When YLaO3 in P3m1, #156 (+0.75% biaxial strain parallel to (10-10)) is calculated with WC, the strain-induced change in total energy is 0.610 meV/atom and the half-trace of the in-plane stress tensor (compression negative) is 0.819 GPa.

We ran GGA-PBE on Pb3Ti2SnO9 in Pm (-1.6% uniaxial strain along [010]) and found that its a-axis lattice constant is 6.299 angstrom, its unit-cell edge length b is 3.801 angstrom, its lattice parameter c is 9.206 angstrom, its crystallographic density Dx is 7.422 g cm⁻³, its nearest-neighbor distance averaged over all atoms is 2.025 angstrom and its smallest first-neighbour distance of lead is 2.459 angstrom.

When cubic ZrBaO3 in Pm-3m, #221 (+2% biaxial strain parallel to (111)) is calculated with GW (G₀W₀@PBEsol), the calculated smallest valence-to-conduction band gap at the same k-point is 4.639 eV. Experimentally, unstrained ZrBaO3 (cubic perovskite, Pm-3m) has a smallest direct gap of 4.86 eV (UV-visible transmittance).

We ran rev-vdW-DF2 on Ti2S3Se in P3m1 and found that its a-axis lattice constant is 3.417 angstrom, its lattice parameter c is 11.84 angstrom, its crystallographic density Dx is 3.756 g cm⁻³ and its nearest-neighbor distance averaged over all atoms is 2.441 angstrom.

We ran SevenNet-0 (machine-learned potential) on ordered Cd0.375Zn0.625S0.625Se0.375 in Cm, #8 (+1.6% [010] uniaxial strain) and found that its volume per atom is 23.7 Å3/atom.

We ran r²SCAN on WHfTe8 in P422, #89 (remark: doubtful: it includes the strain energy of another functional's geometry) and found that its enthalpy of formation is -0.26 eV/atom.

We ran rigid-ion Morse (force field) on ordered Ba0.75Sr0.25O in Pm-3m, #221 (+4.5% [001] uniaxial strain) and found that its strain-induced change in total energy is 14.33 meV/atom and its uniaxial stress (tension positive) is 4.687 GPa.

When Bi2S3 in Pnma (+2% uniaxial strain along [010], other dimensions held) is calculated with PBE+D3(BJ), the effective mass of electrons is 0.40 m_e. As measured, Bi2S3 (Pnma) has an electron mass of 0.76 m_e (polycrystal, 3.4e+19 carriers per cm³, 295 K).

When 3R-MoS2 in R3m is calculated with HSE06@PBE, the calculated VBM–CBM gap is 1.23 eV.

When ordered In0.5Al0.5P in P-4m2, #115 (-3% axial strain along [001] at fixed cross-section) is calculated with GW (G₀W₀@PBE), the calculated VBM–CBM gap is 2.22 eV. Experimentally, In0.5Al0.5P (alloy, F-43m) has a smallest direct gap of 2.69 eV (film, 5 K).

We ran LDA (VWN) on CsTiICl2 in P4/mmm (-0.75% uniaxial strain along [100]) and found that its total magnetic moment per atom is 0.40 μ_B/atom.

We ran PBE+D3(BJ) on Sb2STe2 in R3m (at 1.5 GPa) and found that its a-axis lattice constant is 4.111 angstrom, its lattice parameter c is 28.23 angstrom, its crystallographic density Dx is 6.399 g cm⁻³, its nearest-neighbor distance averaged over all atoms is 2.883 angstrom, its smallest first-neighbour distance of antimony is 2.721 angstrom and its longest Sb–X distance (X = first-shell neighbor) is 3.169 angstrom.